DFT results

Task: estimate the r2SCAN+rVV10 result for Rb2SnCl6 in Fm-3m.
Answer: volume 27.9 Å³/atom
In experiments on Rb2SnCl6 (Fm-3m), the volume is 28.94 Å³/atom (diffraction).